Simulation summary

NbK2P2 in Ibam, No. 72
functional: DFT (PBEsol)
remark: the magnetic order is undecided
maximum local moment m_max: 0.50 Bohr magnetons
net magnetization: 0.00 T
magnitude of the spin polarization at the Fermi level: 0.0 %
min(E_non-FM) − EFM: -2 meV per magnetic atom

SmMnO3 in P63cm
functional: r²SCAN+U
remark: 4f moments left out; the magnetic order is undecided
maximum local moment m_max: 3.28 Bohr magnetons
net magnetization: 0.24 T
min(E_non-FM) − EFM: -1 meV per magnetic atom

Ti4Ni3Pd in Amm2
functional: DFT (r2SCAN)
remark: the magnetic order is undecided
maximum local moment m_max: 0.22 Bohr magnetons
net magnetization: 0.00 T
magnitude of the spin polarization at the Fermi level: 0.0 %
min(E_non-FM) − EFM: -1 meV per magnetic atom

ReTlOCl5 in C2, No. 5
functional: r²SCAN+rVV10
maximum local moment m_max: 0.29 Bohr magnetons
net magnetization: 0.00 T
min(E_non-FM) − EFM: -11.9 meV per magnetic atom

CsCl-type CoHf
functional: DFT (r2SCAN)
maximum local moment m_max: 1.44 Bohr magnetons
magnitude of the spin polarization at the Fermi level: 63 %

MnKO2 in Cmcm, No. 63
functional: r²SCAN+U+rVV10
maximum local moment m_max: 3.33 Bohr magnetons
net magnetization: 0.00 T
min(E_non-FM) − EFM: -43.2 meV per magnetic atom

MnBO3 in C2/c, No. 15
functional: r²SCAN+U
maximum local moment m_max: 3.41 Bohr magnetons
net magnetization: 1.02 T
min(E_non-FM) − EFM: 7.6 meV per magnetic atom

LiMnTe2 in P3121
functional: DFT (r2SCAN)
maximum local moment m_max: 4.20 Bohr magnetons
net magnetization: 0.49 T
magnitude of the spin polarization at the Fermi level: 89 %
min(E_non-FM) − EFM: 76 meV per magnetic atom

Zn4Fe2Cs2As5 in I4/mmm, No. 139
functional: DFT (r2SCAN)
maximum local moment m_max: 2.94 Bohr magnetons
net magnetization: 0.00 T
magnitude of the spin polarization at the Fermi level: 0.0 %
min(E_non-FM) − EFM: -373 meV per magnetic atom

CeB6 in Pm-3m, No. 221
functional: DFT (PBE)
maximum local moment m_max: 0.72 Bohr magnetons
net magnetization: 0.00 T
magnitude of the spin polarization at the Fermi level: 0.0 %
min(E_non-FM) − EFM: -5 meV per magnetic atom
measured: ordered moment = 0.7 μB (CaB6 type, for Ce, 1.3 K)

TcCrBa2O6 in P63mc, No. 186
functional: r²SCAN+U
maximum local moment m_max: 2.27 Bohr magnetons
net magnetization: 0.09 T
magnitude of the spin polarization at the Fermi level: 100 %
min(E_non-FM) − EFM: -148 meV per magnetic atom

RbMnF4 in C2/c
functional: DFT (r2SCAN)
remark: the magnetic order is undecided
maximum local moment m_max: 3.24 Bohr magnetons
net magnetization: 0.51 T
min(E_non-FM) − EFM: 0.0 meV per magnetic atom
measured: RbMnF4 (P21/c): ordered moment = 2.97 μB (for Mn, 1.5 K, neutron powder diffraction)